copper indium tungsten oxide (CuInW$_{2}$O$_{8}$) [P2] / DFT (PBE) / bulk elastic modulus 124 GPa
intermetallic NiCuAl$_{2}$ [P4/mmm], -4.5% biaxial (110) strain at constant perpendicular cell length / DFT (PBE) / minimum optical phonon frequency ω$_{min}$ at the Γ point (imaginary modes negative) 158.0 cm⁻¹
manganese mononitride [P6$_{3}$mc] / PET-OMat-S (machine-learned potential) / total energy per atom referenced to the zinc-blende (B3) structure 104.2 meV atom⁻¹
PdPtSn8 [C222], +3% uniaxial strain along [100] / DFT (PBEsol) / calculated band-gap energy 0.00 eV
Ta$_{4}$GeC$_{3}$ [P$\bar{4}$3m] / DFT (PBE) / mean atomic volume 16.3 Å³/atom
iridium ruthenium chloride (IrRuCl$_{6}$), atomically thin sheet, uniaxial strain of +1% parallel to the shortest primitive vector / HSE06 hybrid DFT / maximum spin magnetic moment on a single atom 0.873 μ_B
ordered Na$_{0.5}$Li$_{0.5}$PF$_{6}$ [R$\bar{3}$m] / DFT (PBE) / volumetric mass density 2.380 g/cm³ / mean nearest-neighbor separation 1.705 angstrom / cell parameter a 5.354 angstrom / unit-cell edge length c 26.97 angstrom / average P-site bond length (6 nearest neighbors) 1.635 angstrom
Mg2Bi [I4/mmm] / PBE+D3(BJ)+SOC (remark: doubtful: it includes the strain energy of another functional's geometry) / formation energy from the elements -0.04 eV/atom
strontium metaantimonate [P$\bar{3}$1m], at the lattice parameters of SrBi$_{2}$O$_{6}$ / DFT (PBEsol) / calculated band-gap energy 1.95 eV; vs observed: unstrained SrSb2O6 (P-31m): band gap = 5.0 eV (powder, optical)
intermetallic Ru$_{2}$RhNiAl$_{4}$ [R$\bar{3}$m] / DFT (PBEsol) (remark: doubtful: it includes the strain energy of another functional's geometry) / formation energy from the elements -0.77 eV/atom
ordered CdSn$_{0.5}$Si$_{0.5}$O$_{3}$ [R3], -3.6% biaxial (10$\bar{1}$0) strain at constant perpendicular cell length / DFT (PBEsol) / mean nearest-neighbor separation 1.882 angstrom / shortest O–neighbor distance in the first coordination shell 1.760 angstrom / longest O–X distance (X = first-shell neighbor) 2.147 angstrom
K$_{5}$AuCSe [R3m] / PBE+D3(BJ) / near-Fermi-level density of states (DOS, window half-width ≈ 0.2 eV) 0.848 states/eV per atom
thorium monosilicide [P6$_{3}$/mmc], relaxed from the NiAs structure type / r2SCAN meta-GGA / formation energy from the elements -0.42 eV/atom; vs observed: ThSi (Pnma): formation enthalpy = -126 kJ/mol (298 K)
aluminum orthophosphate [I$\bar{4}$], (001) in-plane biaxial strain of -1.5% / MACE-MPA-0 (machine-learned potential) / minimum optical phonon frequency ω$_{min}$ at the Γ point (imaginary modes negative) 117.1 cm⁻¹
ordered ZnSe$_{0.5}$S$_{0.5}$ [P3m1], uniaxially strained by +2% along [11$\bar{2}$0] / HSE06 hybrid DFT / calculated band-gap energy 2.64 eV
intermetallic NiPd [P$\bar{3}$m1], -2.25% axial strain along [1$\bar{1}$00] at fixed cross-section / DFT (PBE) / mean nearest-neighbor separation 2.523 angstrom / shortest Pd–neighbor distance in the first coordination shell 2.624 angstrom / longest Pd–X distance (X = first-shell neighbor) 2.847 angstrom
MnC2O6 [P21/c], +2.4% biaxial strain in the (001) plane, other dimensions held / r2SCAN+D3(BJ) / magnetic moment per atom 0.33 μB/atom
Mg4HfN4 [P-43m] / r2SCAN+rVV10 / orientationally averaged effective hole mass (harmonic average) 1.226 m₀
δ-WN [P-6m2], -2.25% biaxial strain in the (0001) plane, other dimensions held / DFT-LDA / minimum optical phonon frequency ω$_{min}$ at the Γ point (imaginary modes negative) 533.1 cm⁻¹
neodymium manganese silicide (NdMn$_{2}$Si$_{2}$) [I4/mmm], +2% axial strain along [001] at fixed cross-section / PET-OMat-S (machine-learned potential) / strain energy per atom 3.651 meV atom⁻¹ / uniaxial stress (tension positive) 3.396 GPa
HfTaC2 [P4/mmm] / DFT (PBEsol) (remark: doubtful; without LO-TO splitting) / highest optical phonon frequency at Γ 638 cm⁻¹
cuprous iodide, atomically thin sheet / DFT (PBE) / valence band maximum below the vacuum level 4.78 eV
disodium tungstate [Fd$\bar{3}$m] / DFT-LDA / orientationally averaged effective hole mass (harmonic average) 4.245 m₀
LaFeS3 [R3m] / LAK / maximum spin magnetic moment on a single atom 3.502 μ_B